I2 Sc2 Se1 (P-3m1) (wavelength: 633, thickness: 10) was studied in DFT (r2SCAN), where its least plasma energy over polarisations equals 0.19 eV, its reflectance at 633 nm equals 29 %, its plasmonic quality −ε1/ε2 at 633 nm equals 0.00, its lightness L* equals 59, its redness a* equals -13 and its yellowness b* equals 34.
Ni1 P1 Zr1 (P6<sub>3</sub>/mmc) was studied in r2SCAN, for the best-conducting or the mean polarisation, where its energy of the lowest plasmon for the best-conducting or the mean polarisation equals 17.67 eV.
Li1 Se1 Tl1 (Pnma) was studied in DFT (r2SCAN), where its mean electron effective mass equals 0.31 electron masses.
Within r2SCAN, from the Fermi surface, Li5 Pb2 (R-3m) is found to have a mean plasma frequency of 4.29 eV.
Within an optimally tuned hybrid (PBE-based, with a spin-orbit correction), Hg2 O4 Si1 (Fddd) is found to have a computed excess of the least direct gap over the band gap, by the optimally tuned hybrid of 0.00 eV.
Within r2SCAN, of the electrons alone, at long wavelengths, KAuS (Cmcm) is found to have a birefringence of 0.531 and a refractive index of 2.132.
Within hybrid DFT (HSE06), F3 Pb1 Tl1 (R3c) is found to have a formation energy of -2.1 eV per atom.
Within PBEsol, at 300 K with vibrations, B2 C2 Ho1 (P4/mbm) is found to have a volume at 300 K with vibrations by PBEsol of 9.91 Å³ per atom. As measured, B2 C2 Ho1 (P4/mbm) has a volume of 10.09 Å³/atom (diffraction).
Within DFT (r2SCAN), Au1 Rb1 Zn1 (P4/nmm) is found to have a density of 6.80 g/cm³, an energy above competing phases of -12 meV/atom, a cohesive energy of 2.12 eV/atom and a states at Fermi level of 0.35 per eV per atom.
Zn<sub>2</sub>(HPO<sub>3</sub>)<sub>2</sub>·5H<sub>2</sub>O (P-1) was studied in DFT (r2SCAN), where its net magnetic moment equals 0.0 μB per atom.
Within DFT (PBEsol), MgPtSn (F-43m) (wavelength: 633, thickness: 10) is found to have a mean absorption of a small sphere in water from 400 to 700 nm of 35.5 μm² per μm³, a mean absorption of a small sphere in water from 700 to 1350 nm of 2.2 μm² per μm³ and a mean ε2 of the transitions between bands from 800 to 2500 nm of 22.1.
Within hybrid DFT (HSE06), Cl3 Cs2 F12 Rb1 (C2/m) is found to have a formation energy of -1.4 eV per atom.